First-principles data

* PbGe7 [P-43m]: r²SCAN+rVV10 bulk modulus B 63 GPa
* SnSb₂Te₄ [R3m, rhombohedral]: r²SCAN+rVV10 bulk modulus B 32 GPa [experiment: SnSb2Te4 (R-3m): bulk modulus 31.6 GPa (300 K, high-pressure powder XRD)]
* Pb₁₆Ti₁₅TcO₄₈ [I4mm, tetragonal]: r2SCAN bulk modulus B 77 GPa
* La₃Ni₂Si₂N₃ [I4/mmm, tetragonal]: r2SCAN bulk modulus B 145 GPa
* Fe4Co8Ga3Si [Pm-3m]: r2SCAN bulk modulus B 215 GPa
* DyEr3 [P63/mmc]: r2SCAN bulk modulus B 44 GPa
* LiAgTiF6 [P-31c]: r2SCAN bulk modulus B 43 GPa
* Zn4Se3S [P-43m]: r²SCAN+rVV10 bulk modulus B 71 GPa
* MnRu₁₆Si₁₅ [Fm3̄m, cubic]: r2SCAN bulk modulus B 278 GPa
* Ag2SnSe2S [Cmc21]: r2SCAN bulk modulus B 47 GPa
* CsMo3Se3 [P63/m]: r2SCAN bulk modulus B 31 GPa
* Hg2CdSe2S [Cmc21]: r²SCAN+rVV10 bulk modulus B 56 GPa